Computed values

- c-zirconia: LDA (VWN) calculated Eg^dir 3.776 eV; vs observed: ZrO2 (monoclinic, P21/c): smallest direct gap = 5.3 eV (electron energy loss spectroscopy)